Calculated properties

NaLiHgF₆ (No. 149); HSEsol; calculated band gap: 0.00 eV
LiO (P42/mnm), -2% biaxial strain in the (001) plane; PBEsol+D3(BJ) (remark: doubtful: it relaxed to a cell whose proportions differ from the given one's by over 8%); calculated band gap: 3.03 eV [measured: unstrained LiO (P63/mmc): optical gap 3.0 eV (powder, 295 K, UV/Vis diffuse reflectance)]
Sr₂PbSnO₆ (No. 14); rev-vdW-DF2; calculated band gap: 1.30 eV
LiIrTe₂ (No. 164), +4.5% shear strain between [11-20] and [1-100]; PBEsol; calculated band gap: 0.00 eV
AsAt₃ (No. 148); B1WC; calculated band gap: 2.49 eV
CoPdSi2 (Pmc21), on the lattice of IrPdSi2; PBEsol; calculated band gap: 0.00 eV
yttrium indium oxide (YInO₃) (No. 62), +2.25% shear strain between [001] and [010]; r²SCAN+rVV10; calculated band gap: 3.39 eV [measured: unstrained YInO3 (P63cm): band gap 3.8 eV (powder, diffuse reflectance edge)]
K2LiAgThO4 (Cm); mTASK; calculated band gap: 4.28 eV
Lu2Si2O7 (C2/m), -3% biaxial strain in the (100) plane; PBEsol+D3(BJ); calculated band gap: 4.50 eV [measured: unstrained Lu2Si2O7 (C2/m): optical gap 7.15 eV (10 K, exciton peak in synchrotron VUV luminescence excitation)]
Cd2HfSnO6 (R3), +3% biaxial strain in the (0001) plane, other dimensions held; TM; calculated band gap: 1.62 eV
LaZrTaO₆ (No. 163); r²SCAN+D3(BJ)-ATM; calculated band gap: 4.79 eV
ScYN₂ (No. 164); evGW@r²SCAN; calculated band gap: 0.66 eV